Task: estimate the DFT-HSE06 result for the (100) surface of Ca4BiTe2Br (I4/mmm) (9.4 Å film).
Answer: computed minimum direct energy gap 1.885 eV

Q: What does DFT-PBEsol give for MoCoNi$_{2}$Si$_{5}$ (Imm2, #44)?
A: The N(E) within ~0.2 eV of E$_{F}$ is 0.546 states/eV per atom, the arithmetic mean of the Voigt and Reuss shear moduli is 68.91 GPa, the Young's modulus (Voigt–Reuss–Hill average) is 183.8 GPa, the Poisson's ratio from the Hill-averaged bulk and shear moduli is 0.334, the longitudinal sound velocity v$_{l}$ (polycrystalline) is 6.932 km/s and the v$_{t}$ (polycrystal) is 3.463 km/s.

Task: estimate the HISS result for K$_{4}$H$_{3}$Cl (Cmmm, #65).
Answer: computed largest spacing between adjacent energy levels near the Fermi level 5.161 eV and computed energy separation between the highest filled and lowest empty states 5.161 eV

Q: What does mBEEF give for SrPb$_{2}$Te$_{3}$ (C2/m, #12)?
A: The computed largest spacing between adjacent energy levels near the Fermi level is 1.459 eV and the computed energy separation between the highest filled and lowest empty states is 1.459 eV.

Q: What does DFT-PBEsol give for the Ga$_{Sn}$ defect (site 1 of 5) in Sn$_{5}$Ge$_{2}$Si$_{5}$ (P1, #1) (substituted fraction x = 1/10)?
A: The ΔE$_{sub}$ is -0.18 eV.

Task: estimate the r²SCAN+SOC result for the Sn$_{Sb}$ defect in Sr$_{4}$Bi$_{2}$Sb (I$\bar{4}$2d, #122) (substituted fraction x = 1/4).
Answer: N(E) within ~0.4 eV of E$_{F}$ 0.605 states/eV per atom

Task: estimate the DFT-r2SCAN result for Si-site vanadium in zinc-blende Si$_{0.5}$Ge$_{0.5}$ (substituted fraction x = 1/27) (remark: doubtful: the moment doesn't fit the electron count, so bands are partly filled on this k-mesh).
Answer: cell spin magnetic moment 1.75 μB and maximum local spin moment 1.812 μB

Q: What does AM05 give for YBiSe(100) (P4/nmm, #129) (10.6-Å-thick slab) (remark: doubtful: it includes the strain energy of another functional's geometry)?
A: The surface energy γ is 0.51 J/m².

Q: What does PET-OMat-S (machine-learned potential) give for Hf$_{4}$InC$_{2}$Sb (P$\bar{6}$m2, #187)?
A: The lowest zone-centre optic mode frequency (negative when imaginary) is 46.67 cm⁻¹.

Q: What does DFT-r2SCAN give for the neutral V$_{N}$ defect (site 4 of 5) in ordered In$_{0.2}$Ga$_{0.8}$N (Cm, #8) (calculated in a cell of 30 atoms)?
A: The computed largest spacing between adjacent energy levels near the Fermi level is 2.264 eV and the computed energy separation between the highest filled and lowest empty states is 0.000 eV.
Experiment gives In0.2Ga0.8N (alloy, P63mc) a band gap of 2.58 eV (film, 51 nm, band-edge photoluminescence peak).

Q: What does DFT-PBEsol give for Fe$_{4}$Rh$_{5}$Zn (P4/mmm, #123)?
A: The N(E) within ~0.2 eV of E$_{F}$ is 0.723 states/eV per atom, the spin polarization P close to the Fermi level is -62.85 % and the maximum local spin moment is 3.209 μB.

Task: estimate the r²SCAN+rVV10 result for a neutral Se vacancy (next to 2 Mo and 1 Sn) in SnMoSe4 (Cm) (36-atom cell).
Answer: N(E) within ~0.4 eV of E$_{F}$ 0.391 states/eV per atom

Q: What does DFT-r2SCAN give for Sc2RuBi (P4/mmm)?
A: The volume per atom is 21.2 Å^3/atom.

Q: What does r²SCAN+rVV10 give for HgZn$_{2}$Se$_{3}$(010) (Cc, #9) (12.3-Å-thick slab) (remark: doubtful: it includes the strain energy of another functional's geometry)?
A: The surface energy γ is 0.42 J/m².

Task: estimate the HISS+SOC result for WReS$_{3}$Se (Cm, #8).
Answer: N(E) within ~0.2 eV of E$_{F}$ 0.310 states/eV per atom

Q: What does DFT-PBEsol give for Pb substituting for Sb in a sheet of SbSeO (1 in 10) (remark: doubtful)?
A: The vacuum work function is 4.67 eV.

Q: What does PET-OMAD-S (machine-learned potential) give for K$_{2}$LiAlP$_{2}$ (Ibam, #72)?
A: The bulk elastic modulus is 30 GPa.

Task: estimate the MGGAC result for Ag$_{8}$In$_{2}$Sn(100) (C2/m, #12) (14.3-Å-thick slab).
Answer: computed E$_{gap}$ 0.00 eV

Task: estimate the TM result for KMo$_{2}$O$_{2}$Cl$_{7}$ (C2/c, #15).
Answer: maximum local spin moment 0.810 μB

Q: What does PET-OMat-S (machine-learned potential) give for CdZn3S3Se (Cm)?
A: The lowest zone-centre optic mode frequency (negative when imaginary) is 52.53 cm⁻¹.

Q: What does DFT-HSE06 give for Nb$_{2}$WSi$_{3}$Ge$_{3}$ (C2, #5)?
A: The N(E) within ~0.4 eV of E$_{F}$ is 0.230 states/eV per atom, the arithmetic mean of the Voigt and Reuss shear moduli is 148.9 GPa, the Young's modulus (Voigt–Reuss–Hill average) is 354.5 GPa, the frequency of the highest optical mode at Γ in the computed cell is 381.4 cm⁻¹, the ΔH$_{mix}$ relative to Nb$_{2}$WSi$_{6}$ (C222) and Nb$_{2}$WGe$_{6}$ (C222) is 24.74 meV atom⁻¹ and the Poisson's ratio from the Hill-averaged bulk and shear moduli is 0.190.

Task: estimate the HISS result for the Mn$_{Fe}$ defect (site 1 of 2) in Sr$_{2}$LaFe$_{3}$O$_{9}$ (P$\bar{3}$m1, #164) (substituted fraction x = 1/9).
Answer: cell spin magnetic moment 38 μB and maximum local spin moment 3.909 μB

Q: What does HSE06+D3(BJ) give for an ultrathin sheet of PtNiS$_{4}$ (P2/m, #10) (2-layer slab)?
A: The computed E$_{gap}$ is 0.67 eV.

Task: estimate the r²SCAN+SOC result for Se substituting for S in La8P3NS3 (R-3m) (1 in 6) (remark: doubtful: it includes the strain energy of another functional's geometry).
Answer: ΔE$_{sub}$ 0.43 eV

Task: estimate the PET-OMAD-S (machine-learned potential) result for chalcopyrite ZnSiSb$_{2}$.
Answer: heat of formation 0.05 eV atom⁻¹

Q: What does PET-OMAD-S (machine-learned potential) give for Mg2TeS (Cm)?
A: The arithmetic mean of the Voigt and Reuss shear moduli is 13.94 GPa, the Young's modulus (Voigt–Reuss–Hill average) is 37.69 GPa, the ΔH$_{mix}$ relative to MgTe (P63mc) and MgS (P63mc) is 44.74 meV atom⁻¹, the Poisson's ratio from the Hill-averaged bulk and shear moduli is 0.352, the longitudinal sound velocity v$_{l}$ (polycrystalline) is 4.397 km/s and the v$_{t}$ (polycrystal) is 2.103 km/s.

Q: What does r²SCAN+D3(BJ) give for the Sb$_{Se}$ defect (site 3 of 3) in a sheet of ordered InSe$_{0.75}$S$_{0.25}$ (substituted fraction x = 1/12)?
A: The computed largest spacing between adjacent energy levels near the Fermi level is 1.203 eV and the computed energy separation between the highest filled and lowest empty states is 0.516 eV.

Task: estimate the DFT-PBEsol result for Y$_{2}$ZrIr$_{3}$(10$\bar{1}$0) (P6$_{3}$/mmc, #194) (4.9-Å-thick slab).
Answer: N(E) within ~0.2 eV of E$_{F}$ 1.028 states/eV per atom

Q: What does HSE12 give for the neutral V$_{Pt}$ defect (site 1 of 4) in ordered PtGe$_{0.5}$Si$_{0.5}$ (Pmc2$_{1}$, #26) (calculated in a cell of 32 atoms)?
A: The N(E) within ~0.4 eV of E$_{F}$ is 0.195 states/eV per atom.

Q: What does DFT (LDA) give for Se substituting for B (site 4 of 4) in W3CrB4 (P1) (1 in 16) (remark: doubtful: it includes the strain energy of another functional's geometry)?
A: The ΔE$_{sub}$ is 5.41 eV.

Task: estimate the DFT-PBEsol result for the neutral N$_{i}$ defect in ordered Sr$_{0.25}$Ca$_{0.75}$Zn$_{2}$ (Cm, #8) (36-atom supercell, elemental reference states).
Answer: formation enthalpy -0.17 eV

Q: What does DFT-PBEsol give for Mn substituting for Cd (site 1 of 3) in MgCd5Te6 (R3) (1 in 10)?
A: The computed largest spacing between adjacent energy levels near the Fermi level is 0.839 eV and the computed energy separation between the highest filled and lowest empty states is 0.839 eV.